{"formula": "AlGa3SbAs3", "sg": "R3m", "xc": "r2SCAN meta-GGA", "calculated band-gap energy [eV]": 0.66}
{"formula": "4H-SnS2", "case": "2D sheet, 2 ML", "xc": "HSEsol", "calculated band-gap energy [eV]": 2.18, "measured": "bulk SnS2 (4-layer polytype, P63mc): band gap = 2.22 eV (optical absorption)"}
{"formula": "Sc2GaN3", "sg": "Immm", "case": "(010) slab, 6.7 Å slab", "xc": "DFT (PBEsol)", "calculated band-gap energy [eV]": 0.90}
{"formula": "SiTe2", "sg": "P-3m1", "xc": "DFT-LDA", "calculated band-gap energy [eV]": 0.00}
{"formula": "KScHfSnO6", "sg": "Pm", "xc": "HSE06 hybrid DFT", "calculated band-gap energy [eV]": 4.11}
{"formula": "TlInBi2", "sg": "Pmma", "xc": "DFT (PBEsol)", "calculated band-gap energy [eV]": 0.00}
{"formula": "CuTaS3", "sg": "Pnma", "xc": "HSE06 hybrid DFT", "remark": "doubtful: the step to a band edge, which was taken from another method's bands, may not hold here", "calculated band-gap energy [eV]": 1.08, "measured": "band gap = 1.24 eV (photoluminescence)"}
{"formula": "SnBiSbTe4", "sg": "R3m", "case": "2D sheet, 1-layer", "xc": "rev-vdW-DF2", "calculated band-gap energy [eV]": 0.69}